Computed values

1. PdPtSTe (R3m), sheet, 2 layers: r2SCAN (remark: doubtful) vacuum work function 5.73 eV
2. NiPt(10-10) surface (R-3m), 4.7 Å slab: PET-OMat-S (machine-learned potential) surface energy per unit area 1.93 J m-2
3. BrClNi (R3m), two-dimensional structure, 1-layer: PBE+D3(BJ) (remark: doubtful) valence band maximum below the vacuum level 5.91 eV
4. IrRhZnGe (F-43m): PBE near-Fermi-level density of states (DOS, window half-width ≈ 0.2 eV) 0.454 states/eV per atom, mean magnitude of the group velocity on the Fermi surface 3.717 10⁵ m/s, VRH shear modulus G 44.08 GPa, Hill Young's modulus EH 123.2 GPa, elastic modulus C11 237.4 GPa, elastic modulus C12 180.8 GPa
5. Al3Cu (Pm-3m): PBEsol near-Fermi-level density of states (DOS, window half-width ≈ 0.4 eV) 0.358 states/eV per atom, direction-averaged Drude plasma frequency 10.54 eV, orientationally averaged ρλ figure of merit 6.076 10⁻¹⁶ Ω m²
6. Ir2Pd (I4/mmm), silver-for-iridium substitution, 1 out of 18: optB86b-vdW near-Fermi-level density of states (DOS, window half-width ≈ 0.4 eV) 1.286 states/eV per atom
7. aluminium antimonide, neutral aluminum vacancy in a sheet, 36 atoms per supercell: WC near-Fermi-level density of states (DOS, window half-width ≈ 0.4 eV) 0.494 states/eV per atom
8. L10 AgAu (P4/mmm): PBEsol cell volume per atom 16.7 Å³ per atom
9. CuPt-ordered AlInP2 (R3m), tin-for-indium substitution, 1 out of 7: PBEsol calculated largest spacing between adjacent energy levels near the Fermi level 1.182 eV, calculated HOMO-LUMO energy gap ΔEHL 0.000 eV; vs measured: Al0.5In0.5P (alloy, F-43m): smallest direct gap 2.69 eV (film, 5 K)
10. C4MoSi3 (P3m1): PBE near-Fermi-level density of states (DOS, window half-width ≈ 0.2 eV) 0.175 states/eV per atom, VRH shear modulus G 141.4 GPa, Hill Young's modulus EH 347.6 GPa, elastic modulus C11 431.6 GPa, elastic modulus C12 125.4 GPa, elastic modulus C13 79.96 GPa
11. GeSiN2O (Cm), (010) surface, 4.5 Å film: PBE average nearest-neighbor distance ⟨dNN⟩ 1.692 Å, distance between the top and bottom atomic planes of the slab 4.236 Å, minimum interatomic distance 1.634 Å
12. HfO6Pb2Ti (P4mm), aluminum-for-lead substitution, 1 out of 8: r2SCAN+rVV10 (remark: doubtful: the moment doesn't fit the electron count, so bands are partly filled on this k-mesh) calculated largest spacing between adjacent energy levels near the Fermi level 2.745 eV, calculated HOMO-LUMO energy gap ΔEHL 0.000 eV